Mn2Ni6GaGe in R-3m, rhombohedral was studied in revTPSS, where its total magnetic moment per atom equals 0.17 μB per atom.

Within r²SCAN, CaMnGe in P-62m is found to have a V/N of 21.0 Å³ per atom. In experiments on CaMnGe (P4/nmm), the volume is 21.53 Å³/atom (diffraction).